Computed values

Crystal  Space group  Case  Method  Remark  Result  measured
scandium gallium aluminum nitride (ScGaAl₄N₆)  P3m1  -  PBE  -  density 3.703 g/cm³; mean distance to the nearest neighbour 1.926 Å; lattice constant a 3.200 Å; lattice constant c 15.51 Å; mean distance from the Sc site to its 4 nearest neighbours 2.050 Å  -
indium selenide (InSe)  F4̄3m  -  PBE+D3(BJ)  -  density 4.673 g/cm³; mean distance to the nearest neighbour 2.817 Å; lattice constant a 6.506 Å; shortest distance from In to another atom 2.817 Å  InSe (rhombohedral, R3m): density 5.53 g/cm³
ordered MgCu₂S₁.₅Se₁.₅  P3m1  -  r2SCAN  -  density 4.310 g/cm³; mean distance to the nearest neighbour 2.330 Å; lattice constant a 3.855 Å; lattice constant c 19.03 Å; mean distance from the Cu site to its 4 nearest neighbours 2.318 Å  -
AsPSb₂  P4̄m2  -  PBE  -  density 4.904 g/cm³; mean distance to the nearest neighbour 2.713 Å; lattice constant a 3.935 Å; lattice constant c 7.641 Å; mean distance from the Sb site to its 4 nearest neighbours 2.743 Å  -
AgInSSe  I2₁2₁2₁  -  PBE  -  density 5.136 g/cm³; mean distance to the nearest neighbour 2.561 Å; lattice constant a 5.991 Å; lattice constant b 6.105 Å; lattice constant c 11.80 Å; mean distance from the Ag site to its 4 nearest neighbours 2.625 Å  -
lanthanum scandium niobium oxide (LaScNb₂O₈)  C2  -  PBE  -  density 5.428 g/cm³; mean distance to the nearest neighbour 1.962 Å; lattice constant a 7.104 Å; lattice constant b 11.14 Å; lattice constant c 5.123 Å; β of the conventional cell 131.3 °  -
intermetallic Al₇Mo  Pm3̄  -  PBEsol  -  density 3.741 g/cm³; mean distance to the nearest neighbour 2.548 Å; lattice constant a 5.019 Å; mean distance from the Al site to its first shell of neighbours 2.904 Å  -
ordered Ga₀.₅Al₀.₅As  P3m1  -  r2SCAN  -  density 4.483 g/cm³; mean distance to the nearest neighbour 2.454 Å; lattice constant a 4.001 Å; lattice constant c 26.35 Å; mean distance from the As site to its 4 nearest neighbours 2.457 Å  -
Au3Ag2In2Sb3  C2/m  -  PBEsol  -  density 10.16 g/cm³; mean distance to the nearest neighbour 2.793 Å; lattice constant a 13.79 Å; lattice constant b 4.418 Å; lattice constant c 10.00 Å; β of the conventional cell 131.2 °  -
SSeV  P3m1  -  PBE+D3(BJ)  -  density 5.152 g/cm³; mean distance to the nearest neighbour 2.394 Å; lattice constant a 3.218 Å; lattice constant c 23.29 Å; mean distance from the V site to its 6 nearest neighbours 2.407 Å  -
rocksalt MgO  -  -  PBE+D3(BJ)  -  density 3.594 g/cm³; lattice constant a 4.208 Å  density 3.58 g/cm³ (magnesia), a = 4.21 Å (face-centered cubic, single crystal)
body-centered cubic Sr  -  -  PBEsol  -  density 2.848 g/cm³; mean distance to the nearest neighbour 4.049 Å; lattice constant a 4.675 Å; mean distance from the Sr site to its 8 nearest neighbours 4.049 Å  density 2.52 g/cm³ (γ, bcc, high-temperature phase, actual measurement temperature unclear), a = 4.87 Å (β, bcc, above 547 C)
La  I4/mmm  -  PBEsol  -  density 6.824 g/cm³; mean distance to the nearest neighbour 3.553 Å; lattice constant a 4.331 Å; lattice constant c 3.604 Å; mean distance from the La site to its 10 nearest neighbours 3.563 Å  La (α, P63/mmc): density 6.17 g/cm³ (300 K)
barium ruthenium phosphide (BaRu₂P₂)  I4/mmm  -  PBEsol  -  density 6.929 g/cm³; mean distance to the nearest neighbour 2.522 Å; lattice constant a 4.015 Å; lattice constant c 11.93 Å; mean distance from the Ru site to its 4 nearest neighbours 2.306 Å  -
LiFePO4  I-4  -  PBEsol  -  density 3.138 g/cm³; mean distance to the nearest neighbour 1.675 Å; lattice constant a 4.309 Å; lattice constant c 8.994 Å; shortest distance from Fe to another atom 1.970 Å  LiFePO4 (olivine, Pnma): density 3.6 g/cm³ (theoretical density)
GeHf₂N₄  R3m  -  PBEsol  -  density 9.520 g/cm³; mean distance to the nearest neighbour 1.969 Å; lattice constant a 6.330 Å; lattice constant c 14.64 Å; mean distance from the Hf site to its first shell of neighbours 2.147 Å  -
hexagonal InNi₂  -  -  PBE  -  density 9.075 g/cm³; mean distance to the nearest neighbour 2.539 Å; lattice constant a 4.319 Å; lattice constant c 5.259 Å; mean distance from the Ni site to its first shell of neighbours 2.750 Å  a = 4.189, c = 5.123 Å (diffraction)
intermetallic RuPtAg₂Al₈  C2  -  PBE  -  density 6.012 g/cm³; mean distance to the nearest neighbour 2.633 Å; lattice constant a 8.445 Å; lattice constant b 5.790 Å; lattice constant c 8.369 Å; β of the conventional cell 100.7 °  -
ordered GaP₀.₅As₀.₂₅Sb₀.₂₅  Cm  -  PBE  -  density 4.717 g/cm³; mean distance to the nearest neighbour 2.431 Å; lattice constant a 13.44 Å; lattice constant b 4.060 Å; lattice constant c 7.043 Å; β of the conventional cell 100.0 °  -
ordered Cd₁.₅Mg₀.₅CoO₃  P31m  -  r2SCAN  not the ground state  density 5.718 g/cm³; mean distance to the nearest neighbour 2.014 Å; lattice constant a 5.862 Å; lattice constant c 5.614 Å; mean distance from the Co site to its 4 nearest neighbours 2.006 Å  -
ordered Nb₀.₇₅Ta₀.₂₅Si₂  C222  -  r2SCAN  -  density 6.484 g/cm³; mean distance to the nearest neighbour 2.542 Å; lattice constant a 8.477 Å; lattice constant b 8.642 Å; lattice constant c 4.784 Å; mean distance from the Nb site to its 10 nearest neighbours 2.719 Å  -
Mg2SiO4  Fd-3m  -3% biaxial strain in the (001) plane  PBEsol  -  density 3.661 g/cm³; mean distance to the nearest neighbour 1.764 Å; shortest distance from Mg to its first shell of neighbours 2.009 Å; longest distance from Mg to its first shell of neighbours 2.095 Å; strain normal to the (001) plane 2.152 %  unstrained Mg2SiO4 (ringwoodite, Fd-3m): density 3.563 g/cm³ (anhydrous)
lead tin titanium oxide (Pb₂SnTiO₆)  P4/mmm  -  PBEsol  -  density 8.774 g/cm³; mean distance to the nearest neighbour 2.131 Å; lattice constant a 4.010 Å; lattice constant c 7.967 Å; mean distance from the Pb site to its 12 nearest neighbours 2.830 Å  -
B3 AgCl  -  -  r2SCAN  -  density 4.447 g/cm³; mean distance to the nearest neighbour 2.590 Å; lattice constant a 5.982 Å; shortest distance from Ag to another atom 2.590 Å  AgCl (cerargyrite, Fm-3m): density 5.6 g/cm³